DFT-LDA run on hematite (iron(III) oxide) finished: formation energy = -1.54 eV per atom; vs experiment: formation enthalpy -824.2 kJ/mol
DFT (PBEsol) run on Sn3MgCs2Se8 (space group P212121) finished: cell length a = 7.884 Å, lattice parameter b = 12.643 Å, unit cell dimension c = 18.478 Å; vs experiment: a = 7.905, b = 12.766, c = 18.474 Å (293 K, diffraction, on the paper's own axes)
vdW-DF-cx run on Sr2Co2O5 (space group Ima2) finished: atomic volume = 12.8 Å3/atom; vs experiment: volume 13.36 Å³/atom (diffraction)
r²SCAN with independent particles and r²SCAN's gap run on chalcopyrite zinc silicon arsenide (space group I-42d), on the r2SCAN structure finished: electronic dielectric constant = 11.2; vs experiment: electronic permittivity 10.308 (in the basal plane)
revPBE run on molybdenum diiodide (space group Cmce) (remark: it relaxed far from the starting structure) finished: calculated smallest direct gap = 1.59 eV
r²SCAN+D4 run on zircon-type dysprosium vanadate finished: formation energy = -3.36 eV per atom
PBE0 run on Fe4O5 (space group Cmcm) finished: atomic volume = 9.9 Å3/atom; vs experiment: volume 9.94 Å³/atom (diffraction)
vdW-DF2 run on auricupride (AuCu3) finished: aggregate shear modulus = 23.3 GPa, Young's modulus (isotropic average) = 64.7 GPa, Poisson coefficient ν in the isotropic approximation = 0.388, elastic modulus C11 = 115 GPa, elastic modulus C12 = 87.2 GPa, elastic modulus C13 = 87.2 GPa; vs experiment: C11 190.7 GPa (single crystal), C12 138.3 GPa (single crystal); AuCu3 (fcc, Fm-3m): Young's modulus 114.74 GPa (polycrystal)